Calculated properties

Crystal  Space group  System  Theory  Remark  Result  experiment
full-Heusler FeCo2Ge  -  -  LDA  -  magnetic moment 1.40 μ_B/atom  saturation moment per atom = 1.525 μB (polycrystal, magnetometry)
Sn4SSeTe2  R-3m  -  PET-MAD-S 1.6 (machine-learned potential)  -  formation energy from the elements -0.33 eV atom⁻¹  -
TiCr2  Fd-3m  -  HSE06  -  formation energy from the elements 0.62 eV atom⁻¹  -
Mn10FeCo  Cmmm  periodic 2/2 multilayer  r²SCAN  doubtful: it relaxed to a cell whose proportions differ from the given one's by over 8%  magnetic moment 1.56 μ_B/atom  -
TaSi2  I4/mmm  -  LAK  -  DOS within ~0.4 eV of EF 0.252 states/eV per atom  -
Ti2SeS  P-6m2  periodic 1/1 multilayer  TM  -  volume 15.7 Å³ per atom  -
Ti4Ir  I4/m  -  SG4  -  DOS within ~0.4 eV of EF 1.256 states/eV per atom  -
Ga2Te3  I41md  -  PBE0  -  median photon energy of the optical transitions 5.706 eV  -
CaPbCu4O6  Pmm2  1 + 1 superlattice  GGA-PBEsol  -  formation energy from the elements -1.05 eV atom⁻¹  -
RbTlF2  Pmma  4 + 4 superlattice  LDA  -  orientationally averaged effective hole mass (harmonic average) 0.799 m0  -
InCu5  P-3m1  -  r²SCAN  -  formation energy from the elements 0.22 eV atom⁻¹  -
MnCoFe6Pd2Ni2  Pm  periodic 1/1 multilayer  OFR2  -  DOS within ~0.4 eV of EF 0.975 states/eV per atom; spin polarisation in the vicinity of the Fermi level -32.43 %; largest atomic spin magnetic moment 2.774 μ_B  -
BaCu3Si  P4/nmm  -  r2SCAN+SOC  doubtful: it includes the strain energy of another functional's geometry  formation energy from the elements -0.13 eV atom⁻¹  -
D022 NbPd3  I4/mmm  -  BLYP  -  DOS within ~0.4 eV of EF 0.537 states/eV per atom  -
V3Cr3Sn2  R-3  periodic 2/2 multilayer  HSE06  -  computed band gap 0.00 eV  -
Sr3CaAg2Sb2  P-4m2  -  HSE06  -  density 5.187 g/cm3; mean nearest-neighbour distance 3.386 Å; length of lattice vector a 5.564 Å; unit-cell edge length c 7.882 Å; average nearest-neighbor distance around Ag (CN = 14) 3.635 Å  -
PtRhIn4  Pmmn  periodic 2/2 multilayer  MS0  doubtful: it includes the strain energy of another functional's geometry  formation energy from the elements -0.46 eV atom⁻¹  -
Co2CuAl2  I4mm  -  GGA-PBEsol  -  volume 11.4 Å³ per atom  -
B2 NdCd  -  -  SevenNet-0 (machine-learned potential)  -  formation energy from the elements -0.33 eV atom⁻¹  -
Ta4CoNi  Cmme  periodic 1/1 multilayer  LDA  -  reflectivity R(λ = 589 nm) 58.58 %; refractive index at 589 nm 3.227; k at 589 nm 3.647; refractive index at 193 nm 1.463; k at 193 nm 2.387  -
YLuBi2O8  C2  periodic 1/1 multilayer  GGA-PBEsol  -  vt (polycrystal) 2.585 km/s; Debye temperature from elastic constants 367.9 K  -
CsNaZn2AsP  Pm  periodic 2/2 multilayer  HSE06  -  computed band gap 0.95 eV  -
CoCuF4  P-421m  2 + 2 superlattice  r²SCAN  -  magnetic moment 0.67 μ_B/atom  -
Mn4Fe2AlGa  Pmmm  periodic 1/1 multilayer  GGA-PBEsol  -  density 7.680 g/cm3; mean nearest-neighbour distance 2.473 Å; length of lattice vector a 3.107 Å; lattice parameter b 3.860 Å; unit-cell edge length c 7.719 Å; average nearest-neighbor distance around Ga (CN = 12) 2.561 Å  -